Computed values

At the DFT-PBEsol level, cubic perovskite lead metastannate shows a calculated E_g of 1.37 eV. In the lab, PbSnO3 (Fd-3m) shows a band gap of 2.8 eV (powder, UV-vis diffuse reflectance).
According to HISS, GaInZnCu₄Mn (No. 123) (1/1 SL) has a calculated E_g of 0.00 eV.
According to DFT-HSE06, chalcopyrite magnesium silicon arsenide has a calculated E_g of 1.84 eV. As measured, it has an optical gap of 1.83 eV (at an unstated temperature).
At the WC level, lanthanum orthotantalate (LaTaO₄) (No. 36) shows a calculated E_g of 3.23 eV.
According to B1WC, InCuSeS (No. 25) (1/1 SL) has a calculated E_g of 0.84 eV. Measurements on InCuSeS (alloy, I-42d) find a band gap of 1.2 eV.